Computed values

PBE run on tetragonal Ta2O5 [I4/mmm] (remark: doubtful: it includes the strain energy of another functional's geometry) finished: formation energy from the elements = -2.69 eV atom⁻¹ [experimental value: Ta2O5 (β): formation enthalpy -489 kcal/mol (powder, 298.15 K, combustion bomb calorimetry)]
WC run on cubic SrRuO3 [Pm-3m] finished: net magnetic moment μ = 0.31 Bohr magnetons per atom [experimental value: SrRuO3 (Pnma): net moment 0.324 μB/atom (roughly, extrapolated to 0 K, by SQUID magnetometry, on a single crystal)]
PBEsol run on Cs4LiAgV2O8 [Cm] finished: unit-cell parameter a = 12.37 Å, unit cell dimension b = 6.010 Å, lattice constant c = 8.316 Å, mass per unit volume = 4.708 g cm⁻³, mean nearest-neighbour distance = 2.085 Å, conventional unit cell angle β = 90.07 deg
PET-OMat-S (machine-learned potential) run on TiCuAl [P3m1] finished: atomic volume = 14.9 Å³/atom
HSE06 run on orthorhombic ordered Ge0.5Si0.5O2 [Cmmm], on the lattice of SnSiO4 finished: calculated E_g^dir = 2.600 eV
PBEsol run on tetragonal NbAs [I41md], +3% uniaxial strain along [100] finished: minimum optical phonon frequency ω_min at the Γ point (imaginary modes negative) = 146.5 cm-1
PBEsol run on rhombohedral CoNiO3 [R-3], -4.5% biaxial strain in the (0001) plane finished: net magnetic moment μ = 0.20 Bohr magnetons per atom
PBE run on WSi3O8 [Cmmm] finished: formation energy from the elements = -2.21 eV atom⁻¹
r2SCAN+D3(BJ) run on TaPt2Te6 [C2/m], at 1.5 GPa finished: unit-cell parameter a = 20.43 Å, unit cell dimension b = 3.929 Å, lattice constant c = 5.785 Å, mass per unit volume = 9.560 g cm⁻³, mean nearest-neighbour distance = 2.706 Å, minimum first-shell coordination distance d_min of Ta = 2.757 Å
r2SCAN run on monoclinic K2Ni2O3F2 [C2/m] finished: net magnetic moment μ = 0.00 Bohr magnetons per atom
r2SCAN run on MoSSe, two-dimensional crystal (remark: without LO-TO splitting) finished: top zone-centre optical mode = 426 cm-1
PBE run on Al3PAsSb [Cm] finished: Hill shear modulus = 37.54 GPa, aggregate Young's modulus Y (VRH) = 94.33 GPa, Poisson's ratio ν_H in the Hill approximation = 0.256, Vickers hardness predicted by an empirical model = 5.669 GPa, longitudinal wave velocity of the polycrystalline aggregate = 5.742 km s⁻¹
PBE run on ZrTaVSi6 [P2] finished: calculated band gap = 0.00 eV
vdW-DF2 run on SnGeO4 [P21/c] (remark: doubtful: the gap is so narrow that the bands may be crossed or inverted) finished: calculated E_g^dir = 0.465 eV
PET-MAD-S 1.6 (machine-learned potential) run on orthorhombic GeAs2S2Te2 [Imm2] finished: formation energy from the elements = 0.06 eV atom⁻¹
PBE run on SbVP2Cl2 [P-6m2] (remark: doubtful) finished: largest local spin magnetic moment μ_spin = 0.308 μB
PBEsol run on Ti3Co2NiSi3 [Amm2], -3% uniaxial strain along [100] finished: calculated band gap = 0.00 eV
PET-OMAD-S (machine-learned potential) run on trigonal TiMoN2 [P-3m1] (remark: without LO-TO splitting) finished: top zone-centre optical mode = 587 cm-1
PET-OMAD-S (machine-learned potential) run on cubic WNi2Al [Fm-3m], at 12 GPa finished: atomic volume = 11.9 Å³/atom
PBEsol run on CdZnH2F2 [Cmmm], at 10 GPa finished: atomic volume = 10.3 Å³/atom
AM05 run on rhombohedral Ge2GaSbTe5 [R3m] finished: electronic density of states near the Fermi level (within about 0.2 eV) = 0.332 states/eV per atom
PBEsol run on TaSnS3Se, two-dimensional crystal, +2% biaxial strain in its plane finished: electronic density of states near the Fermi level (within about 0.2 eV) = 0.369 states/eV per atom, strain energy = 6.394 meV per atom, average in-plane stress σ_2D (+ tensile, − compressive) = 1.334 N/m
PBEsol run on orthorhombic PdNiSn8 [C222] finished: electronic density of states near the Fermi level (within about 0.2 eV) = 0.342 states/eV per atom
HSE06 run on Cd2Zn3Se2Te3 [R3m], on the lattice of Mg2Zn3Se2Te3 finished: calculated band gap = 1.10 eV
PBE run on Zr2Fe3Ge [P63/mmc], no spin (remark: doubtful) finished: electronic density of states near the Fermi level (within about 0.4 eV) = 1.494 states/eV per atom
HSE06 run on wurtzite AlP [P63mc] finished: calculated E_g^dir = 3.160 eV [experimental value: AlP (F-43m): smallest direct gap 3.6 eV (298 K)]
WC run on cubic PbTiO3 [Pm-3m] finished: atomic volume = 12.1 Å³/atom [experimental value: PbTiO3 (P4mm): volume 12.67 Å³/atom (158 K, diffraction)]
r2SCAN run on orthorhombic W4Ag3 [Fmm2] finished: atomic volume = 16.4 Å³/atom
PBE+U run on tetragonal Ni9Cu3O16 [P-4m2] finished: unit-cell parameter a = 5.854 Å, lattice constant c = 8.274 Å
PET-OMAD-S (machine-learned potential) run on TiWTa2 [C2/c] finished: bulk elastic modulus = 178 GPa
optB88-vdW run on trigonal CaLa2Hf [P-3m1] finished: electronic density of states near the Fermi level (within about 0.2 eV) = 1.254 states/eV per atom, mean magnitude of the group velocity on the Fermi surface = 2.648 10⁵ m/s
WC run on WCrO6 [P4/mmm] (remark: doubtful) finished: largest local spin magnetic moment μ_spin = 0.107 μB